Simulation summary

Calculations on Mg3FeSi2O8 [Pmc21] (+2.25% uniaxial strain along [010]) with r2SCAN yield a CBM effective mass of 2.74 m_e. Calculations on ordered Ba$_{0.5}$Sr$_{0.5}$F$_{2}$ [R-3m] with optB88-vdW yield a CBM effective mass of 0.48 m_e. Calculations on zinc-blende aluminum monophosphide (shear strain of +0.75% between the [110] and [001] directions) with PBEsol (remark: doubtful) yield a CBM effective mass of 0.32 m_e. With PBE, we obtain for 10H-zinc monosulfide [P6$_{3}$mc] (under 4.5 GPa) a CBM effective mass of 0.18 m_e. When ZnS (F-43m) at ambient pressure is measured, the electron mass is 0.2 m_e (infrared cyclotron resonance in pulsed fields). Calculations on Zn$_{2}$SiGeP$_{4}$ [Pc] with LDA yield a CBM effective mass of 0.41 m_e. Calculations on Ca4PSbO [I4mm] (+1.6% biaxial strain in the (001) plane) with PBEsol yield a CBM effective mass of 0.25 m_e. Calculations on Ag3PO4 [C2/c] (+1% biaxial strain in the (010) plane) with PBE yield a CBM effective mass of 0.59 m_e. With mBJ, we obtain for kyanite (Al$_{2}$SiO$_{5}$) (under 3 GPa) a CBM effective mass of 0.46 m_e.